With DFT-HSE06, we obtain for ZnCd2MgS3O [Pm] a density of 4.297 g/cc, a mean NN distance of 2.234 Å, a lattice constant a of 6.280 Å, a b of 3.910 Å, a length of lattice vector c of 6.718 Å and a lattice parameter β (conventional cell) of 91.21 degrees.
Calculations on cubic SnCaO3 with DFT-HSE06 yield a density of 5.314 g/cc, a mean NN distance of 2.173 Å, a lattice constant a of 4.013 Å and an avg. NN distance at the Sn site (6 neighbors) of 2.006 Å. Experimentally, it has a = 3.8 Å (diffraction). Experimentally, SnCaO3 (perovskite type, Pnma) has a density of 5.572 g/cm³ (X-ray cell volume).
Calculations on PbBaBO3Br [P3] with DFT-r2SCAN yield a density of 4.949 g/cc, a mean NN distance of 1.970 Å, a lattice constant a of 5.116 Å, a length of lattice vector c of 7.152 Å, an average distance d_avg from Pb to the 3 nearest atoms of 2.238 Å and an average distance d_avg from Ba to the 3 nearest atoms of 2.580 Å.
With DFT-r2SCAN, we obtain for PtCuGa [P63/mmc] a density of 13.33 g/cc, a mean NN distance of 2.511 Å, a lattice constant a of 4.166 Å, a length of lattice vector c of 5.443 Å and an avg. NN distance at the Cu site (3 neighbors) of 2.405 Å.
With DFT-r2SCAN, we obtain for Cd3CaO4 [Pm-3m] a density of 6.952 g/cc, a mean NN distance of 2.362 Å, a lattice constant a of 4.724 Å, an average distance d_avg from Ca to the 6 nearest atoms of 2.362 Å and an average distance d_avg from Cd to the 6 nearest atoms of 2.362 Å.
Calculations on Sr2Sn4Sb3As [Cm] with DFT-r2SCAN yield a density of 5.727 g/cc, a mean NN distance of 2.966 Å, a lattice constant a of 18.71 Å, a b of 4.443 Å, a length of lattice vector c of 7.680 Å and a lattice parameter β (conventional cell) of 97.96 degrees.
With DFT-r2SCAN, we obtain for AgLiAsCl6 [C2] a density of 2.855 g/cc, a mean NN distance of 2.380 Å, a lattice parameter β (conventional cell) of 116.6 degrees and an avg. NN distance at the Li site (6 neighbors) of 2.551 Å.
With DFT-PBEsol, we obtain for GaKS3 [Cmc2_1] a density of 2.783 g/cc, a mean NN distance of 2.411 Å, a lattice constant a of 6.586 Å, a b of 10.73 Å, a length of lattice vector c of 6.924 Å and an avg. NN distance at the Ga site (2 neighbors) of 2.568 Å.
Calculations on ordered In0.25Al0.75As0.5Sb0.5 [Pm] with DFT-r2SCAN yield a density of 4.474 g/cc, a mean NN distance of 2.538 Å, a lattice constant a of 6.981 Å, a b of 4.258 Å, a length of lattice vector c of 7.356 Å and a lattice parameter β (conventional cell) of 90.16 degrees.
Calculations on Mo4RuNb [Cmmm] with DFT-r2SCAN yield a density of 10.21 g/cc, a mean NN distance of 2.708 Å, a lattice constant a of 4.459 Å, a b of 9.449 Å, a length of lattice vector c of 4.461 Å and an avg. NN distance at the Ru site (8 neighbors) of 2.751 Å.
With DFT-r2SCAN, we obtain for Li2NaSbBr6 [R-3] a density of 3.691 g/cc, a mean NN distance of 2.734 Å, a lattice constant a of 6.916 Å, a length of lattice vector c of 20.79 Å and an avg. NN distance at the Sb site (6 neighbors) of 2.817 Å.
Calculations on ZnBe3Se4 [P-43m] (+1% isotropic strain within the (110) plane) with DFT-r2SCAN yield a density of 4.498 g/cc, a mean NN distance of 2.282 Å, a shortest bond length from Be to its first coordination sphere of 2.263 Å, a longest Be bond length in the first coordination shell of 2.279 Å and a lattice strain Δd/d0 of the (110) planes of -0.527 %.
Calculations on Ag2CuIn [I4/mmm] with DFT-r2SCAN yield a density of 9.692 g/cc, a mean NN distance of 2.852 Å, a lattice constant a of 4.033 Å, a length of lattice vector c of 8.301 Å and an avg. NN distance at the Ag site (12 neighbors) of 2.880 Å.
With r²SCAN+rVV10, we obtain for PbB2S3F2 [P31m] a density of 4.537 g/cc, a mean NN distance of 1.773 Å, a lattice constant a of 5.587 Å, a length of lattice vector c of 4.915 Å and an average distance d_avg from S to the 2 nearest atoms of 1.944 Å.
Calculations on RhIrZrMg [F-43m] with DFT-r2SCAN yield a density of 10.52 g/cc, a mean NN distance of 2.761 Å, a lattice constant a of 6.377 Å and an avg. NN distance at the Zr site (8 neighbors) of 2.761 Å.
Calculations on CaPbO3 [C2/m] with DFT-r2SCAN yield a density of 6.417 g/cc, a mean NN distance of 2.152 Å, a lattice constant a of 12.55 Å, a b of 3.770 Å, a length of lattice vector c of 6.486 Å and a lattice parameter β (conventional cell) of 95.07 degrees.
With DFT-r2SCAN, we obtain for Sc2LuLi3Te6 [P-31m] a density of 5.467 g/cc, a mean NN distance of 2.968 Å, a lattice constant a of 7.243 Å, a length of lattice vector c of 7.028 Å, an average distance d_avg from Lu to the 6 nearest atoms of 3.003 Å and an average distance d_avg from Sc to the 6 nearest atoms of 2.950 Å.
Calculations on AlP2 [P6/mmm] with DFT-r2SCAN yield a density of 3.160 g/cc, a mean NN distance of 2.513 Å, a lattice constant a of 4.053 Å, a length of lattice vector c of 3.286 Å and an avg. NN distance at the P site (3 neighbors) of 2.340 Å.
Calculations on AgCd3Ca8 [P422] with DFT-r2SCAN yield a density of 3.196 g/cc, a mean NN distance of 3.280 Å, a lattice constant a of 7.663 Å, a length of lattice vector c of 6.776 Å and an avg. NN distance at the Cd site (10 neighbors) of 3.328 Å.
With DFT-r2SCAN, we obtain for ordered Mg0.5Cd0.5CN2 [R-3m] ((1+1) SL) a density of 3.725 g/cc, a mean NN distance of 1.494 Å, a lattice constant a of 3.403 Å, a length of lattice vector c of 28.91 Å, an average distance d_avg from Mg to the 6 nearest atoms of 2.246 Å and an average distance d_avg from Cd to the 6 nearest atoms of 2.341 Å.
Calculations on AlScO3 [R-3] with DFT-r2SCAN yield a density of 3.956 g/cc, a mean NN distance of 1.919 Å, a lattice constant a of 5.036 Å, a length of lattice vector c of 13.76 Å and an avg. NN distance at the Sc site (6 neighbors) of 2.129 Å. Experimentally, AlScO3 (perovskite, Pnma) has a density of 4.28 g/cm³.
With DFT-r2SCAN, we obtain for Al3Rh2Ta [P4/mmm] a density of 9.047 g/cc, a mean NN distance of 2.611 Å, a lattice constant a of 2.939 Å, a length of lattice vector c of 9.940 Å and an avg. NN distance at the Ta site (12 neighbors) of 2.883 Å.
Calculations on MnBa2TeO6 [Fm-3m] (-1.5% isotropic strain within the (001) plane) with DFT-HSE06 (remark: not the ground state) yield a density of 6.715 g/cc, a mean NN distance of 2.132 Å, a shortest bond length from Mn to its first coordination sphere of 2.129 Å, a longest Mn bond length in the first coordination shell of 2.243 Å and a lattice strain Δd/d0 of the (001) planes of 1.558 %.
Calculations on PbCdP2 [I-42d] with DFT-r2SCAN yield a density of 5.848 g/cc, a mean NN distance of 2.590 Å, a lattice constant a of 6.016 Å, a length of lattice vector c of 11.97 Å and an avg. NN distance at the Pb site (4 neighbors) of 2.623 Å.
With DFT-r2SCAN, we obtain for Fr2Tl2IBr3 [Pm] a density of 5.499 g/cc, a mean NN distance of 3.463 Å, a lattice constant a of 8.773 Å, a b of 5.062 Å, a length of lattice vector c of 8.804 Å and a lattice parameter β (conventional cell) of 109.4 degrees.
With DFT-r2SCAN, we obtain for Zn2Ni3Ca [P6/mmm] a density of 6.607 g/cc, a mean NN distance of 2.512 Å, a lattice constant a of 5.119 Å, a length of lattice vector c of 3.841 Å and an avg. NN distance at the Zn site (6 neighbors) of 2.423 Å.
With DFT-r2SCAN, we obtain for Ir3ScC [Pm-3m] a density of 15.05 g/cc, a mean NN distance of 2.231 Å, a lattice constant a of 4.120 Å and an avg. NN distance at the Ir site (2 neighbors) of 2.060 Å. When it is measured, a = 3.994 Å (filled Cu3Au type, slightly carbon-deficient ScIr3C1-x, in equilibrium with ScIr2 and C).
With DFT-PBEsol, we obtain for YNaPoTe [R-3m] a density of 5.862 g/cc, a mean NN distance of 3.126 Å, a lattice constant a of 4.406 Å, a length of lattice vector c of 45.33 Å and an avg. NN distance at the Y site (6 neighbors) of 3.101 Å.
Calculations on GaCuPdTi [F-43m] with DFT-r2SCAN yield a density of 8.431 g/cc, a mean NN distance of 2.640 Å, a lattice constant a of 6.096 Å and an avg. NN distance at the Cu site (8 neighbors) of 2.640 Å.
Calculations on InCdSbSe [R3m] with DFT-HSE06 yield a density of 5.512 g/cc, a mean NN distance of 2.710 Å, a lattice constant a of 4.517 Å, a length of lattice vector c of 21.89 Å and an avg. NN distance at the In site (4 neighbors) of 2.749 Å.
With DFT-r2SCAN, we obtain for Li4IrCu [I422] a density of 5.052 g/cc, a mean NN distance of 2.542 Å, a lattice constant a of 6.165 Å, a length of lattice vector c of 4.903 Å and an avg. NN distance at the Li site (15 neighbors) of 2.991 Å.
Calculations on GeClBr [Pnma] with r²SCAN+rVV10 yield a density of 3.894 g/cc, a mean NN distance of 2.441 Å, a lattice constant a of 8.401 Å, a b of 3.875 Å, a length of lattice vector c of 9.849 Å and an avg. NN distance at the Br site (2 neighbors) of 2.651 Å.